First-principles data

Compound, Symmetry, Case, Method, Remark, Result, experimental value
AgCuAu2Sn2, Cmme, "(010) surface, 6.6 Å film", r2SCAN, doubtful, density of states within about 0.2 eV of the Fermi energy 0.289 states/eV per atom, -
LaRuIrAs₂, "I4̄m2, #119", -, OFR2, -, calculated band gap Eg 0.0 eV, -
Y₃Co₂Ni(110) surface, "P4/mmm, #123", 4.7 Å thick layer, r2SCAN, -, total magnetic moment per atom 0.3 μB/atom, -
NaMoTl₂F₆, "Fm3̄m, #225", "Ge_Tl, substitution level 1/8", PBEsol+DMFT, -, max. long-lived d moment (PM state) 2.858 Bohr magnetons; maximum equal-time d-shell moment 2.951 Bohr magnetons, -
Sc₂N, "P6₃mc, #186", -, HSE06, -, calculated band gap Eg 0.0 eV, -
rock-salt SrS, Fm-3m, "(110) surface, 6.3 Å film", HISS, -, ionisation energy 4.6 eV, -
Sc₄Rh₈Zn₂InGe, "C2/m, #12", -, PET-OMat-S (machine-learned potential), -, heat of formation -0.8 eV/atom, -
Ca2CuO2Cl2, I4/mmm, -, r2SCAN, -, calculated band gap Eg 0.0 eV, optical gap 2.04 eV (charge-transfer peak in steady-state reflectivity at room temperature)
AgZn2GaTe4, Pm, -, HSE06, -, heat of formation -0.4 eV/atom, -
Rh₅Sn(010) surface, "Cmmm, #65", 11.6 Å thick layer, HSE06, -, density of states within about 0.2 eV of the Fermi energy 0.834 states/eV per atom, -
pyrochlore calcium pyroniobate, -, "K_Nb, substitution level 1/8", r2SCAN, -, total spin magnetic moment of the cell 4 Bohr magnetons; maximum spin magnetic moment on a single atom 0.549 Bohr magnetons, -
Hf2Pt9Sb, P4/mmm, "Zr substituting for Hf, 1 in 4", PBEsol, -, density of states within about 0.4 eV of the Fermi energy 0.410 states/eV per atom, -
Mo₅Se₈Te₂, -, "Sc_Mo (site 4 of 5) in a sheet, 10% Sc-doped", PBEsol, doubtful, E_vac − EF 5.2 eV, -
Zn₂C₂P₃N, "Cc, #9", -, PBEsol, -, conduction-band effective mass 0.41 mₑ, -
CdZn4SeTe4, Cm, "Sb substituting for Cd, 1 in 5", MACE-MPA-0 (machine-learned potential), -, ΔE_sub 2.0 eV, -
graţianite (MnBi₂S₄), -, "neutral Vac_Bi (6-fold site), 28 atoms per supercell", PBEsol, not the ground state, total spin magnetic moment of the cell 17 Bohr magnetons; maximum spin magnetic moment on a single atom 4.010 Bohr magnetons, -